Calculated properties

Q: What does MACE-MPA-0 (machine-learned potential) give for B3N2P (Imm2, No. 44) (+3.6% equibiaxial strain in (100)) (remark: doubtful: it relaxed to a cell whose proportions differ from the given one's by over 8%)?
A: The volume is 8.4 Å³/atom.

Task: estimate the DFT-LDA result for Cs3Li3As2 (R-3m).
Answer: volume 30.8 Å³/atom

Task: estimate the r²SCAN result for Ir3MgZr2 (P4/mmm, No. 123).
Answer: volume 17.0 Å³/atom

Task: estimate the DFT-LDA result for Mg2PtSi (P63/mmc, No. 194).
Answer: volume 16.4 Å³/atom
In experiments on Mg2PtSi (P63/mmc), the volume is 16.73 Å³/atom (diffraction).

Q: What does DFT-LDA give for NiSiTi (P4/nmm, No. 129)?
A: The volume is 12.7 Å³/atom.
In experiments on NiSiTi (Pnma), the volume is 13.19 Å³/atom (diffraction).

Task: estimate the GGA-PBEsol result for Ge3Si2Sn (I-4m2, No. 119) (-1% [001] uniaxial strain).
Answer: volume 23.4 Å³/atom

Q: What does N12 give for AgAlCd2Se4 (I-42m, No. 121)?
A: The volume is 26.3 Å³/atom.

Q: What does r²SCAN give for HfInIrRu (F-43m, No. 216)?
A: The volume is 16.6 Å³/atom.

Task: estimate the r²SCAN result for As4CdHgSr4 (Cm, No. 8).
Answer: volume 29.0 Å³/atom

Task: estimate the GGA-PBEsol result for C2GeSi5 (Amm2, No. 38).
Answer: volume 15.0 Å³/atom

Q: What does r²SCAN give for AsRuTa (F-43m, No. 216)?
A: The volume is 17.5 Å³/atom.

Task: estimate the PET-OMat-S (machine-learned potential) result for CdHg3S5Zn (R3m, No. 160) (at a pressure of 0.5 GPa).
Answer: volume 25.2 Å³/atom